DFT results

[DFT (r2SCAN)] orthorhombic TiSn3O8 in #21: mean lattice thermal conductivity at 300 K = 15.57 W/(m K), mean lattice thermal conductivity at 300 K with a single isotope of each element = 15.82 W/(m K)
[PET-OMat-S (machine-learned potential)] rock-salt strontium selenide in #225: mean lattice thermal conductivity at 300 K = 12.08 W/(m K), mean lattice thermal conductivity at 300 K with a single isotope of each element = 12.79 W/(m K)
[DFT (r2SCAN)] Li2TaNbO4 in P-3m1, 2 + 2 superlattice: mean lattice thermal conductivity at 300 K = 19.97 W/(m K), lattice thermal conductivity across the c axis at 300 K = 28.22 W/(m K), lattice thermal conductivity along the c axis at 300 K = 3.465 W/(m K), mean lattice thermal conductivity at 300 K with a single isotope of each element = 20.22 W/(m K)
[DFT (PBEsol)] orthorhombic Zn3Se2S in #36: mean lattice thermal conductivity at 300 K = 14.33 W/(m K), mean lattice thermal conductivity at 300 K with a single isotope of each element = 14.88 W/(m K)
[PET-OMat-S (machine-learned potential)] rhombohedral cadmium cyanamide in #166, -1.5% biaxial strain parallel to (11-20): mean lattice thermal conductivity at 300 K = 4.915 W/(m K), lattice thermal conductivity across the c axis at 300 K = 4.521 W/(m K), lattice thermal conductivity along the c axis at 300 K = 5.704 W/(m K), mean lattice thermal conductivity at 300 K with a single isotope of each element = 4.948 W/(m K)
[PET-OMat-S (machine-learned potential)] wurtzite AlN in P63mc: mean lattice thermal conductivity at 300 K = 273.7 W/(m K), lattice thermal conductivity across the c axis at 300 K = 282.2 W/(m K), lattice thermal conductivity along the c axis at 300 K = 256.6 W/(m K), mean lattice thermal conductivity at 300 K with a single isotope of each element = 274.0 W/(m K) [lab value: thermal conductivity = 180 W/(m K) (wurtzite, ceramic), thermal conductivity = 2.5 W/(cm K) (wurtzite, single crystal, 300 K), thermal conductivity = 170 W/(m K) (manufacturer's data)]
[DFT (r2SCAN)] orthorhombic HfTiSi2O8 in #21, -2.25% [010] uniaxial strain (remark: doubtful: two programs disagree under PBEsol): mean lattice thermal conductivity at 300 K = 4.702 W/(m K), mean lattice thermal conductivity at 300 K with a single isotope of each element = 4.708 W/(m K)
[PET-OMat-S (machine-learned potential)] cubic Ba2TiSnO6 in #225, pressurized to 6 GPa: mean lattice thermal conductivity at 300 K = 7.929 W/(m K), mean lattice thermal conductivity at 300 K with a single isotope of each element = 8.026 W/(m K)
[DFT (PBEsol)] Cd3HgSe4 in R3m (remark: doubtful): mean lattice thermal conductivity at 300 K = 2.149 W/(m K), lattice thermal conductivity along the c axis at 300 K = 1.538 W/(m K), mean lattice thermal conductivity at 300 K with a single isotope of each element = 2.183 W/(m K)
[PET-OMat-S (machine-learned potential)] ferroelectric lithium niobate: mean lattice thermal conductivity at 300 K = 3.401 W/(m K), lattice thermal conductivity across the c axis at 300 K = 3.150 W/(m K), lattice thermal conductivity along the c axis at 300 K = 3.904 W/(m K), mean lattice thermal conductivity at 300 K with a single isotope of each element = 3.405 W/(m K) [lab value: thermal conductivity = 4.6 W/(m K), thermal conductivity = 4.5 W/(m K) (single crystal, in the basal plane, 300 K), thermal conductivity = 4.4 W/(m K) (single crystal, along c, 300 K)]
[PET-MAD-S 1.6 (machine-learned potential)] tetragonal CdHgTe2 in #115, 4/4 SL: mean lattice thermal conductivity at 300 K = 1.168 W/(m K), lattice thermal conductivity across the c axis at 300 K = 1.137 W/(m K), lattice thermal conductivity along the c axis at 300 K = 1.230 W/(m K), mean lattice thermal conductivity at 300 K with a single isotope of each element = 1.173 W/(m K)
[PET-MAD-S 1.6 (machine-learned potential)] orthorhombic Al2PAs in #26, pressurized to 2 GPa: mean lattice thermal conductivity at 300 K = 55.45 W/(m K), mean lattice thermal conductivity at 300 K with a single isotope of each element = 55.45 W/(m K)
[PET-OMat-S (machine-learned potential)] Al2TeSe4 in I4/m, at 1 GPa: mean lattice thermal conductivity at 300 K = 4.980 W/(m K), lattice thermal conductivity across the c axis at 300 K = 4.325 W/(m K), lattice thermal conductivity along the c axis at 300 K = 6.289 W/(m K), mean lattice thermal conductivity at 300 K with a single isotope of each element = 5.119 W/(m K)
[PET-MAD-S 1.6+D3(BJ) (machine-learned potential)] AgAlTe2 in I-42d: mean lattice thermal conductivity at 300 K = 2.149 W/(m K), lattice thermal conductivity across the c axis at 300 K = 2.223 W/(m K), lattice thermal conductivity along the c axis at 300 K = 2.000 W/(m K), mean lattice thermal conductivity at 300 K with a single isotope of each element = 2.162 W/(m K)
[PET-MAD-S 1.6 (machine-learned potential)] Al2WO6 in P-31m, at 5 GPa: mean lattice thermal conductivity at 300 K = 25.91 W/(m K), lattice thermal conductivity across the c axis at 300 K = 24.79 W/(m K), lattice thermal conductivity along the c axis at 300 K = 28.16 W/(m K), mean lattice thermal conductivity at 300 K with a single isotope of each element = 26.21 W/(m K)
[PET-MAD-S 1.6 (machine-learned potential)] wurtzite boron arsenide in #186: mean lattice thermal conductivity at 300 K = 961.2 W/(m K), lattice thermal conductivity across the c axis at 300 K = 1014 W/(m K), lattice thermal conductivity along the c axis at 300 K = 855.3 W/(m K), mean lattice thermal conductivity at 300 K with a single isotope of each element = 1087 W/(m K) [lab value: BAs (F-43m): thermal conductivity = 1200 W/(m K) (300 K); BAs (cubic, F-43m): thermal conductivity = 1300 W/(m K); BAs (zincblende, F-43m): thermal conductivity = 1260 W/(m K) (single crystal, 298 K, isotopically pure 10B, highest of many spots, time-domain thermoreflectance)]
[DFT (r2SCAN)] rhombohedral Cd3Mg2STe4 in #160 (remark: doubtful): mean lattice thermal conductivity at 300 K = 3.484 W/(m K), lattice thermal conductivity across the c axis at 300 K = 3.919 W/(m K), lattice thermal conductivity along the c axis at 300 K = 2.615 W/(m K), mean lattice thermal conductivity at 300 K with a single isotope of each element = 3.543 W/(m K)
[PET-OMAD-S (machine-learned potential)] trigonal Zn2SSe in #156, +1% biaxial strain parallel to (0001): mean lattice thermal conductivity at 300 K = 15.59 W/(m K), lattice thermal conductivity across the c axis at 300 K = 16.59 W/(m K), lattice thermal conductivity along the c axis at 300 K = 13.59 W/(m K), mean lattice thermal conductivity at 300 K with a single isotope of each element = 16.32 W/(m K)
[DFT (r2SCAN)] HgZn5Se6 in C222 (remark: doubtful): mean lattice thermal conductivity at 300 K = 3.599 W/(m K), mean lattice thermal conductivity at 300 K with a single isotope of each element = 3.679 W/(m K)
[PET-OMat-S (machine-learned potential)] AlBN2 in P-4m2: mean lattice thermal conductivity at 300 K = 82.74 W/(m K), lattice thermal conductivity across the c axis at 300 K = 90.32 W/(m K), lattice thermal conductivity along the c axis at 300 K = 67.59 W/(m K), mean lattice thermal conductivity at 300 K with a single isotope of each element = 84.59 W/(m K)
[DFT (r2SCAN)] zinc-blende gallium nitride: mean lattice thermal conductivity at 300 K = 220.9 W/(m K), mean lattice thermal conductivity at 300 K with a single isotope of each element = 316.5 W/(m K) [lab value: GaN (P63mc): thermal conductivity = 195 W/(m K) (300 K, handbook value)]
[PET-MAD-S 1.6+D3(BJ) (machine-learned potential)] tetragonal InGa2Sb3 in #119, pressurized to 1 GPa: mean lattice thermal conductivity at 300 K = 14.09 W/(m K), lattice thermal conductivity across the c axis at 300 K = 15.67 W/(m K), mean lattice thermal conductivity at 300 K with a single isotope of each element = 14.25 W/(m K)
[DFT (r2SCAN)] MgZnO2 in P-4m2: mean lattice thermal conductivity at 300 K = 33.42 W/(m K), lattice thermal conductivity across the c axis at 300 K = 38.48 W/(m K), lattice thermal conductivity along the c axis at 300 K = 23.30 W/(m K), mean lattice thermal conductivity at 300 K with a single isotope of each element = 35.80 W/(m K)
[PET-MAD-S 1.6+D3(BJ) (machine-learned potential)] B4PAsSb2 in Amm2, -1.5% biaxial strain in the (010) plane: mean lattice thermal conductivity at 300 K = 171.4 W/(m K), mean lattice thermal conductivity at 300 K with a single isotope of each element = 201.9 W/(m K)